PBEsol gives the sodium silicide NaSi (C2/c) (+0.8% biaxial strain in the (001) plane) a volume of 23 Å³/atom. As measured, unstrained NaSi (C2/c) has a volume of 24.23 Å³/atom (293 K, diffraction).
LDA predicts that HfSSe (P3m1) has an energy of formation of -1.5 eV/atom.